1. SnPbSSe (No. 160), +1% (0001) biaxial strain: GGA-PBEsol lattice constant a 4.224 Å, lattice constant c 20.26 Å, density 6.954 g/cm³, mean distance to the nearest neighbour 2.931 Å, shortest distance from Pb to its first shell of neighbours 2.962 Å, longest distance from Pb to its first shell of neighbours 3.038 Å
2. MoV2O8, two-dimensional (2D) nanosheet, uniaxial strain of +1% parallel to the shortest primitive vector: r2SCAN meta-GGA lattice constant a 3.645 Å, lattice constant b 18.41 Å, mean distance to the nearest neighbour 1.711 Å, height between the outermost atoms 4.334 Å, shortest distance from O to its first shell of neighbours 1.561 Å, longest distance from O to its first shell of neighbours 1.962 Å
3. ordered Ta0.75Nb0.25C (No. 65), +3% (001) biaxial strain: GGA-PBEsol lattice constant a 6.473 Å, lattice constant b 9.142 Å, lattice constant c 3.088 Å, density 12.43 g/cm³, mean distance to the nearest neighbour 2.234 Å, shortest distance from Nb to its first shell of neighbours 2.247 Å
4. Nb6PtPd (P4/mmm), +1% biaxial strain in the (110) plane: GGA-PBE lattice constant a 4.493 Å, lattice constant c 6.921 Å, density 10.21 g/cm³, mean distance to the nearest neighbour 2.835 Å, shortest distance from Nb to its first shell of neighbours 2.834 Å, longest distance from Nb to its first shell of neighbours 3.465 Å
5. Al2Sc5N7 (No. 12), -1.5% (001) biaxial strain: GGA-PBEsol lattice constant a 10.05 Å, lattice constant b 3.033 Å, lattice constant c 9.413 Å, density 4.388 g/cm³, mean distance to the nearest neighbour 2.118 Å, shortest distance from N to its first shell of neighbours 2.076 Å
6. Ta3CN2 (No. 12), under uniaxial strain of -0.5% in the [100] direction: r2SCAN meta-GGA lattice constant a 10.03 Å, lattice constant b 4.378 Å, lattice constant c 6.307 Å, density 14.84 g/cm³, mean distance to the nearest neighbour 2.176 Å, shortest distance from Ta to its first shell of neighbours 2.151 Å
7. ordered VAl0.5Ga0.5O3 (No. 146): GGA-PBEsol lattice constant a 4.909 Å, lattice constant c 13.69 Å, density 5.137 g/cm³, mean distance to the nearest neighbour 1.905 Å
8. Hf5ZrN6 (P-62m), +0.75% uniaxial strain along [0001]: GGA-PBE lattice constant a 5.475 Å, lattice constant c 5.500 Å, density 12.42 g/cm³, mean distance to the nearest neighbour 2.276 Å, shortest distance from N to its first shell of neighbours 2.271 Å, longest distance from N to its first shell of neighbours 2.303 Å
9. alpha-tungsten trioxide (No. 129), -3% (001) biaxial strain: GGA-PBEsol lattice constant a 5.178 Å, lattice constant c 4.047 Å, density 7.097 g/cm³, mean distance to the nearest neighbour 1.807 Å, shortest distance from O to its first shell of neighbours 1.749 Å, longest distance from O to its first shell of neighbours 1.865 Å; vs experimental value: unstrained WO3 (P21/c): density = 7.16 g/cm³; unstrained WO3 (P4/nmm): a = 5.303, c = 3.935 Å (diffraction)
10. SnMgAs2 (No. 160), under uniaxial strain of -3% in the [0001] direction: GGA-PBE lattice constant a 4.368 Å, lattice constant c 20.44 Å, density 4.319 g/cm³, mean distance to the nearest neighbour 2.596 Å, shortest distance from Sn to its first shell of neighbours 2.564 Å, longest distance from Sn to its first shell of neighbours 2.753 Å
11. ordered Ge0.5Si2.5N4 (No. 82): GGA-PBE lattice constant a 6.539 Å, lattice constant c 6.588 Å, density 3.832 g/cm³, mean distance to the nearest neighbour 1.759 Å
12. Ge2SiN4 (No. 6), under uniaxial strain of -1% in the [010] direction: DFT-LDA lattice constant a 7.864 Å, lattice constant b 2.975 Å, lattice constant c 7.874 Å, density 4.766 g/cm³, mean distance to the nearest neighbour 1.769 Å, shortest distance from Si to its first shell of neighbours 1.730 Å
13. Mn2CdO5 (No. 63): PBE+U lattice constant a 3.813 Å, lattice constant b 9.960 Å, lattice constant c 10.45 Å
14. Ti3MoN4 (Cmmm): GGA-PBEsol lattice constant a 5.978 Å, lattice constant b 8.447 Å, lattice constant c 2.982 Å, density 6.518 g/cm³, mean distance to the nearest neighbour 2.092 Å
15. CdZn2S2Se (P3m1), +1.2% biaxial strain in the (0001) plane: GGA-PBEsol lattice constant a 3.979 Å, lattice constant c 9.768 Å, density 4.788 g/cm³, mean distance to the nearest neighbour 2.396 Å, shortest distance from S to its first shell of neighbours 2.325 Å, longest distance from S to its first shell of neighbours 2.507 Å
16. ordered K2LiAs0.5P0.5 (No. 38), -3% (001) biaxial strain: GGA-PBE lattice constant a 5.759 Å, lattice constant b 9.727 Å, lattice constant c 8.174 Å, density 2.003 g/cm³, mean distance to the nearest neighbour 2.852 Å, shortest distance from Li to its first shell of neighbours 2.396 Å
17. ordered Ta0.5Nb0.5N (No. 12), +1.5% (001) biaxial strain: GGA-PBEsol lattice constant a 12.37 Å, lattice constant b 2.994 Å, lattice constant c 5.088 Å, density 11.78 g/cm³, mean distance to the nearest neighbour 2.184 Å, shortest distance from N to its first shell of neighbours 2.166 Å
18. Mg2AsCl (No. 160): GGA-PBE lattice constant a 4.385 Å, lattice constant c 19.79 Å, density 2.403 g/cm³, mean distance to the nearest neighbour 2.550 Å
19. orthorhombic niobium oxyphosphate: GGA-PBEsol lattice constant a 11.34 Å, lattice constant b 5.373 Å, lattice constant c 6.726 Å, density 3.305 g/cm³, mean distance to the nearest neighbour 1.636 Å, shortest distance from P to its first shell of neighbours 1.527 Å; vs experimental value: a = 11.304, b = 5.316, c = 6.64 Å (diffraction, on the paper's own axes)
20. PdCoGe2 (No. 31), under uniaxial strain of -1.5% in the [100] direction: GGA-PBEsol lattice constant a 3.351 Å, lattice constant b 5.539 Å, lattice constant c 6.128 Å, density 9.069 g/cm³, mean distance to the nearest neighbour 2.380 Å, shortest distance from Pd to its first shell of neighbours 2.377 Å
21. GeSe (germanium selenide), two-dimensional (2D) nanosheet: GGA-PBEsol lattice constant a 3.942 Å, lattice constant b 4.071 Å, mean distance to the nearest neighbour 2.505 Å, height between the outermost atoms 2.641 Å, shortest distance from Se to its first shell of neighbours 2.505 Å, longest distance from Se to its first shell of neighbours 2.664 Å
22. GaScO3 (No. 194), -2.4% (11-20) biaxial strain: r2SCAN meta-GGA lattice constant a 3.248 Å, lattice constant c 11.47 Å, density 5.033 g/cm³, mean distance to the nearest neighbour 1.941 Å, shortest distance from Ga to its first shell of neighbours 1.891 Å, longest distance from Ga to its first shell of neighbours 1.912 Å
23. PtIrGeSi (No. 11): GGA-PBEsol lattice constant a 5.452 Å, lattice constant b 3.614 Å, lattice constant c 6.165 Å, density 13.34 g/cm³, mean distance to the nearest neighbour 2.425 Å, β of the conventional cell 90.60 °
24. Ta2O5 (tantalum pentoxide) (No. 59), under uniaxial strain of -0.75% in the [001] direction: GGA-PBEsol lattice constant a 3.849 Å, lattice constant b 13.02 Å, lattice constant c 3.838 Å, density 7.631 g/cm³, mean distance to the nearest neighbour 1.933 Å, shortest distance from Ta to its first shell of neighbours 1.904 Å; vs experimental value: unstrained Ta2O5 (phase not stated): density = 8.2 g/cm³ (printed as specific gravity)
25. AlIn2Sb2As (No. 156), -1.2% (0001) biaxial strain: GGA-PBEsol lattice constant a 4.365 Å, lattice constant c 10.86 Å, density 5.329 g/cm³, mean distance to the nearest neighbour 2.621 Å, shortest distance from Sb to its first shell of neighbours 2.666 Å, longest distance from Sb to its first shell of neighbours 2.804 Å
26. Ag5As (No. 155), -0.8% (0001) biaxial strain: GGA-PBEsol lattice constant a 4.992 Å, lattice constant c 14.03 Å, density 10.10 g/cm³, mean distance to the nearest neighbour 2.863 Å, shortest distance from As to its first shell of neighbours 2.871 Å, longest distance from As to its first shell of neighbours 2.882 Å
27. ordered Ta0.5Nb0.5C (No. 174), pressure: 2.5 GPa: GGA-PBE lattice constant a 5.287 Å, lattice constant c 6.018 Å, density 10.19 g/cm³, mean distance to the nearest neighbour 2.162 Å, shortest distance from C to its first shell of neighbours 2.142 Å, longest distance from C to its first shell of neighbours 2.213 Å
28. ordered PtSi0.5Ge0.5 (No. 26), -0.5% (001) biaxial strain: GGA-PBE lattice constant a 3.671 Å, lattice constant b 6.072 Å, lattice constant c 5.772 Å, density 12.67 g/cm³, mean distance to the nearest neighbour 2.449 Å, shortest distance from Pt to its first shell of neighbours 2.407 Å
29. ordered Ge0.5Sn2.5N4 (No. 6): GGA-PBE lattice constant a 8.701 Å, lattice constant b 3.409 Å, lattice constant c 8.801 Å, density 5.686 g/cm³, mean distance to the nearest neighbour 1.998 Å, β of the conventional cell 119.5 °
30. Nb2CN (No. 166): GGA-PBEsol lattice constant a 3.127 Å, lattice constant c 15.34 Å, density 8.122 g/cm³, mean distance to the nearest neighbour 2.187 Å
31. double perovskite RuCoLa2O6: PBE+U lattice constant a 5.590 Å, lattice constant b 5.750 Å, lattice constant c 9.654 Å, β of the conventional cell 125.2 °; vs experimental value: a = 5.572, b = 5.629 Å (neutron powder diffraction, on the paper's own axes)
32. L12 hafnium trialuminide: GGA-PBEsol lattice constant a 4.062 Å, density 6.430 g/cm³, mean distance to the nearest neighbour 2.872 Å; vs experimental value: HfAl3 (I4/mmm): density = 6.31 g/cm³ (X-ray)